First-principles data

Q: What does DFT-r2SCAN give for hexagonal indium(II) telluride [P6̄m2]?
A: The hole mass (harmonic mean over directions) is 0.151 m_e.
When InTe (tetragonal, I4/mcm) is measured, the hole mass is 0.26 m_e.

Task: estimate the SevenNet-0 (machine-learned potential) result for LiAuCl2 [R-3m].
Answer: energy of formation -0.83 eV/atom

Q: What does WC give for tetragonal MnFeNi₆ [P4/mmm]?
A: The net moment is 1.26 μB/atom.

Q: What does rigid-ion Morse (force field) give for tetragonal strontium zirconium trioxide (+0.8% uniaxial strain along [001])?
A: The energy relative to the unstrained cell is 1.038 meV/atom and the uniaxial stress, positive in tension is 2.878 GPa.

Task: estimate the PET-OMat-S (machine-learned potential) result for orthorhombic NbRuCo₂ [Pmm2].
Answer: energy of formation -0.13 eV/atom

Q: What does DFT-PBEsol give for hexagonal TiMoN₂ [P6₃/mmc] (+2% biaxial strain in the (0001) plane)?
A: The density of states within about 0.2 eV of the Fermi level is 0.625 states/eV per atom, the energy relative to the unstrained cell is 15.44 meV/atom and the mean in-plane stress, positive in tension is 12.55 GPa.

Q: What does SevenNet-0 (machine-learned potential) give for monoclinic FeBi₂SnO₆ [Cm] (remark: not the ground state)?
A: The lowest optical phonon at the zone centre (negative if imaginary) is -64.98 cm⁻¹.

Q: What does PBE+D3(BJ) give for a sheet of Bi2Te2Se?
A: The mean electron mass is 0.10 m_e.

Q: What does DFT-PBE give for Ta2Se8I [I422] (-1.6% biaxial strain in the (001) plane)?
A: The volume is 27.3 Å³/atom.

Q: What does SevenNet-0+D3(BJ) (machine-learned potential) give for ilmenite-type magnesium metastannate [R3̄] (-1% biaxial strain in the (0001) plane)?
A: The volume is 11.3 Å³/atom.

Q: What does rVV10 give for hexagonal RuPBr [P6̄m2]?
A: The volume is 22.1 Å³/atom.

Task: estimate the GLLB-SC result for SiGe3O8 [C2].
Answer: mean electron mass 0.56 m_e

Q: What does DFT-PBEsol give for hexagonal LaBr3 [P63/m] (-2.4% biaxial strain in the (0001) plane)?
A: The energy relative to the unstrained cell is 3.941 meV/atom and the mean in-plane stress, positive in tension is -0.840 GPa.

Task: estimate the optB88-vdW result for monoclinic InAlSe₃ [Cm] (remark: doubtful: it includes the strain energy of another functional's geometry).
Answer: energy of formation -0.65 eV/atom

Q: What does DFT-PBE give for a sheet of Bi4Te3Se3 (+1.5% biaxial strain in its plane)?
A: The mean electron mass is 0.10 m_e.

Q: What does r2SCAN+rVV10 give for CsCl-type ruthenium monoaluminide (+2% biaxial strain in the (001) plane, other dimensions held)?
A: The density of states within about 0.2 eV of the Fermi level is 0.794 states/eV per atom and the mean Fermi velocity is 5.566 10⁵ m/s.

Task: estimate the DFT (LDA) result for tetragonal NaMnVF₆ [P4₂nm] (-0.5% biaxial strain in the (001) plane).
Answer: density of states within about 0.4 eV of the Fermi level 0.457 states/eV per atom, spin polarisation near the Fermi level 100 % and largest spin moment on one atom 4.089 μB

Task: estimate the DFT-PBE result for orthorhombic ScYAl₂O₆ [Imm2].
Answer: hole mass (harmonic mean over directions) 1.165 m_e

Q: What does DFT-PBEsol give for tetragonal TaNb₄VN₆ [P4/mmm]?
A: The lattice constant a is 3.068 Å, the lattice constant c is 13.03 Å, the density is 9.306 g/cm³, the mean distance to the nearest neighbour is 2.125 Å, the shortest distance from Nb to its first shell of neighbours is 2.106 Å and the longest distance from Nb to its first shell of neighbours is 2.274 Å.

Task: estimate the DFT-PBE result for orthorhombic BaPbTi₂O₆ [Pmm2] (+4.5% shear strain between [001] and [010]) (remark: doubtful).
Answer: mean electron mass 0.75 m_e

Task: estimate the PET-MAD-S 1.6 (machine-learned potential) result for Ta2NbN3 [P-62m] (-1.5% biaxial strain in the (0001) plane).
Answer: energy relative to the unstrained cell 10.45 meV/atom and mean in-plane stress, positive in tension -10.71 GPa

Task: estimate the Stillinger-Weber (force field) result for monoclinic ordered ZnSe₀.₅Te₀.₅ [Pm] (Pm order with 44% unlike pairs).
Answer: energy relative to the Pm order with 56% unlike pairs 5.895 meV/atom

Task: estimate the DFT-PBE result for tetragonal PtCoB₂ [I4̄m2] (+0.5% biaxial strain in the (001) plane).
Answer: strain normal to the (001) plane -0.593 %

Q: What does DFT-PBE give for a sheet of SbPbPCl (remark: doubtful)?
A: The density of states within about 0.2 eV of the Fermi level is 0.310 states/eV per atom.

Task: estimate the AM05 result for orthorhombic ordered In₀.₅Al₀.₅BP₂ [Amm2] (+2% uniaxial strain along [001], other dimensions held) (remark: doubtful: the gap is so narrow that the bands may be inverted).
Answer: hole mass (harmonic mean over directions) 0.270 m_e

Task: estimate the GW (G₀W₀@PBEsol) result for wurtzite lithium chloride.
Answer: computed band gap 8.62 eV
In experiments on LiCl (NaCl structure, Fm-3m), the band gap is 9.5 eV (approximate value).

Task: estimate the PBE0@PBE result for a 2D sheet of lead(II) selenite (-0.75% biaxial strain in its plane).
Answer: computed smallest direct gap 5.807 eV

Task: estimate the DFT-PBEsol result for tetragonal manganese monotelluride [I4̄m2] (at 6 GPa).
Answer: volume 26.0 Å³/atom
In experiments on MnTe (P63/mmc) at ambient pressure, the volume is 26.62 Å³/atom (diffraction).

Task: estimate the DFT-r2SCAN result for hexagonal Cs₂Zn₃N₂S [P6/mmm].
Answer: computed band gap 0.54 eV

Task: estimate the DFT-PBEsol result for HfSnO4 [Cmmm].
Answer: volume 12.3 Å³/atom

Q: What does PET-OMat-S (machine-learned potential) give for Y2Si2O7 [P21/m] (-1% uniaxial strain along [100])?
A: The volume is 13.2 Å³/atom.
Experimentally, unstrained Y2Si2O7 (P21/m) has a volume of 12.79 Å³/atom (diffraction).

Q: What does DFT-PBEsol give for CoNiSi4 [R-3m] (-2% biaxial strain in the (0001) plane)?
A: The volume is 12.3 Å³/atom.